DFT results

We ran r2SCAN+rVV10 on HfTiCr4 in Pmma (-1.5% uniaxial strain along [100]) and found that its DOS within ~0.4 eV of E_F is 0.619 states/eV per atom, its ΔE vs. the undeformed cell is 2.038 meV atom⁻¹ and its applied uniaxial stress (σ > 0 for tension) is -3.071 GPa.
We ran evGW0@r2SCAN on Ga2TeSe in P-6m2 and found that its calculated minimum direct energy gap is 1.419 eV. In the lab, GaTe0.5Se0.5 (alloy, monoclinic, C2/m) shows a band gap of 1.8 eV (nanostructure, photoluminescence).
When Fe2AuNi4 in Imm2 is calculated with DFT (PBEsol), the E_f is 0.04 eV atom⁻¹.
When Cu3Ta13 intermetallic in Amm2 is calculated with EAM (force field), the incompressibility is 148 GPa.
We ran PET-OMat-S (machine-learned potential) on FeIrPt6 intermetallic in I4/mmm and found that its minimum optical phonon frequency ω_min at the Γ point (imaginary modes negative) is 74.76 cm-1.
When CI2Se4 in Pna21 (at 6 GPa) is calculated with HISS, the calculated minimum direct energy gap is 2.297 eV.
We ran vdW-DF-cx on C9H8INO2S in P-1 and found that its calculated bandgap is 2.71 eV.
When Ca3Cd2AsP3 in Cm is calculated with DFT (r2SCAN), the DOS within ~0.2 eV of E_F is 0.064 states/eV per atom.